Computed values

Within DFT (LDA), HfSn2GeO8 (P-1) is found to have a D$_{calc}$ of 7.564 g/cc, an avg. NN distance r$_{NN}$ of 1.954 angstrom, a lattice constant a of 4.685 angstrom, a unit cell dimension b of 5.581 angstrom, a cell parameter along the c axis of 5.588 angstrom and a mean separation ⟨d⟩ between tin and its 6 closest neighbors of 2.055 angstrom.
Within DFT (LDA), Sn4GeSi3 (R3m) (under +1% of biaxial strain in the (0001) plane) is found to have a D(E) averaged from about 0.4 eV below to about 0.4 eV above E$_{F}$ of 0.183 states/eV per atom.
Within DFT-PBEsol, Mg$_{2}$SnSiN$_{4}$ (I$\bar{4}$) is found to have a bulk modulus of 152 GPa.
Within DFT-PBEsol, the (100) surface of Hf3Ge2 (P4/mbm) (3.5 Å film) is found to have a workfunction of 3.96 eV.
WPBr (R3m) was studied in PBE+D3(BJ), where its elastic tensor component C$_{44}$ equals 37.35 GPa and its Poisson's ratio (Voigt–Reuss–Hill average) equals 0.204.
Neutral antisite Al on the In sublattice (Al$_{\mathrm{In}}$) (site 3 of 3) in In$_{3}$Ga$_{2}$AlP$_{6}$ (P3m1) (36-atom cell, μ$_{i}$ = μ$_{i}$(pure element)) was studied in DFT-PBE, where its formation enthalpy equals -0.92 eV.
KCu$_{4}$S$_{3}$ (P4/mmm) was studied in DFT-PBEsol, where its lattice constant a equals 3.805 angstrom and its cell parameter along the c axis equals 9.154 angstrom. Experimentally, it has a = 3.899 Å.
Within DFT (LDA), the (010) surface of ZrNiSi2 (Pmn21) (11.4 Å film) is found to have a workfunction of 3.21 eV.
A neutral Co vacancy (site 1 of 2) in TiMoCo6 (P-6m2) (24-atom cell, from the pure elements) was studied in r2SCAN+rVV10 (remark: doubtful: it includes the strain energy of another functional's geometry), where its formation enthalpy equals 0.90 eV.
Within DFT (r2SCAN), Ru$_{2}$Pt(010) surface (Immm) (3.8 Å thin film) is found to have a D(E) averaged from about 0.2 eV below to about 0.2 eV above E$_{F}$ of 1.679 states/eV per atom.
Within HSE03, Ga substituting for Sn (6-fold site) in Sn3Ge2SiN8 (C2/m) (1 in 6) is found to have a calculated width of the largest electronic gap close to E$_{F}$ of 1.808 eV, a calculated HOMO-LUMO gap of 0.000 eV, a total magnetization of the cell of 1 μ_B and a maximum spin magnetic moment on a single atom of 0.135 μ_B.
Fe$_{2}$CoNi(110) surface (P4/mmm) (8.1 Å thin film) was studied in DFT-PBEsol, where its workfunction equals 4.87 eV.
Within revTPSS, a neutral Cs vacancy (V$_{\mathrm{Cs}}$) in CsHg$_{2}$ (Fd$\bar{3}$m) (supercell of 24 atoms, under mercury-rich conditions) (remark: doubtful: it includes the strain energy of another functional's geometry) is found to have a formation enthalpy of 0.17 eV.
Within PET-OMat-S (machine-learned potential), a neutral La vacancy in LaCuOSe (P4/nmm) (32-atom cell, from the pure elements) is found to have a formation enthalpy of 7.94 eV.
Within RPBE, In2ScGa2AlN6 (Cm) is found to have a m$_{e}$* of 0.21 m₀.
Within PET-OMat-S (machine-learned potential), InGaTe5 (I-4) is found to have a modulus of rigidity (Hill average) of 10.57 GPa, a VRH Young's modulus of 24.19 GPa, an ω$_{max}$(Γ) of the simulation cell of 199.4 cm^-1, an excess enthalpy over a mechanical mixture of I4/m Ga$_{2}$Te$_{5}$ and I4/m In$_{2}$Te$_{5}$ of 5.993 meV per atom, a Poisson's ratio (Voigt–Reuss–Hill average) of 0.145 and a polycrystalline P-wave velocity of 2.158 km s⁻¹.
The (001) surface of Zr2Ag (I4/mmm) (17.9 Å film) was studied in DFT-PBE, where its D(E) averaged from about 0.2 eV below to about 0.2 eV above E$_{F}$ equals 1.009 states/eV per atom.
Within PET-MAD-S 1.6 (machine-learned potential), CaMg2AsN (C2/m) is found to have a θ$_{D}$ from elastic constants of 459.9 K.
Within DFT-PBEsol, a substitutional Bi impurity at the Sn site (Bi$_{\mathrm{Sn}}$) in SnSi$_{2}$ (F222) (10% Bi doping, +1.6% biaxial strain in the (110) plane) is found to have a calculated HOMO-LUMO gap of 0.000 eV and a calculated width of the largest electronic gap close to E$_{F}$ of 0.228 eV.
RuIr(11$\bar{2}$0) surface (P$\bar{6}$m2) (8.2 Å thin film) was studied in rVV10, where its workfunction equals 5.04 eV.
Within DFT (r2SCAN), Ta$_{2}$AsP(010) surface (Imm2) (5.1 Å thin film) is found to have a D(E) averaged from about 0.2 eV below to about 0.2 eV above E$_{F}$ of 0.755 states/eV per atom.
I substituting for S in a sheet of Al4Te2SeS (1 in 4) was studied in DFT-PBEsol, where its lattice constant a equals 3.903 angstrom, its unit cell dimension b equals 6.699 angstrom, its thickness t measured between outermost atomic centres equals 5.157 angstrom, its mean distance between the dopant and its 3 nearest neighbours equals 2.892 angstrom and its per-atom area change ΔA/A$_{0}$ equals 2.162 %.
In$_{2}$Ga$_{3}$AlP$_{6}$ (Pm) was studied in optB88-vdW (remark: doubtful: it includes the strain energy of another functional's geometry), where its formation energy from the elements equals -0.38 eV/atom.
Within SevenNet-0 (machine-learned potential), a neutral Hg vacancy (V$_{\mathrm{Hg}}$) in Hg$_{2}$STe (P$\bar{4}$m2) (referenced to the elemental phases, 32 atoms per supercell, biaxial ε$_{∥}$ = -0.5% in (001)) is found to have a formation enthalpy of 0.60 eV.
A (11-20) film of InGaSb2 (about 9 Å thick, with P for the outermost Sb) was studied in HSE06@PBE, where its electron affinity equals 3.67 eV.
A neutral interstitial Li atom (Li$_{\mathrm{i}}$) in Ge$_{3}$Si$_{3}$N$_{8}$ (P$\bar{6}$) (28 atoms per supercell) was studied in DFT-PBE, where its max. displacement of host atoms equals 0.247 angstrom.
Within PBE+D3(BJ), a substitutional As impurity at the S site (As$_{\mathrm{S}}$) (next to 3 Ta) in TaMoS$_{4}$ (P$\bar{6}$m2) (25% As-doped) is found to have a D(E) averaged from about 0.4 eV below to about 0.4 eV above E$_{F}$ of 0.276 states/eV per atom.
Ti$_{4}$CN(100) surface (I$\bar{4}$m2) (8.3 Å thin film) was studied in DFT-PBEsol, where its avg. NN distance r$_{NN}$ equals 2.035 angstrom, its slab thickness between the outermost nuclei equals 6.475 angstrom and its shortest interatomic contact equals 1.995 angstrom.
Within r2SCAN+rVV10, fcc copper(110) surface (8.8 Å thin film) is found to have a D(E) averaged from about 0.2 eV below to about 0.2 eV above E$_{F}$ of 0.274 states/eV per atom.
A substitutional Cl impurity at the Se site (Cl$_{\mathrm{Se}}$) (site 1 of 4) in BiSbSe$_{2}$Te (Cm) (1 out of 12) was studied in rev-vdW-DF2, where its substitution energy equals -0.30 eV.
A neutral K vacancy (V$_{\mathrm{K}}$) in KCd$_{4}$P$_{3}$ (R$\bar{3}$m) (-3% biaxial strain in the (0001) plane, 32-atom supercell) was studied in DFT-PBEsol, where its calculated HOMO-LUMO gap equals 0.000 eV and its calculated width of the largest electronic gap close to E$_{F}$ equals 0.274 eV.
anti-CdI2-type dititanium oxide(11$\bar{2}$0) surface (5.9 Å thin film) was studied in DFT-PBE, where its calculated VBM–CBM gap equals 0.00 eV.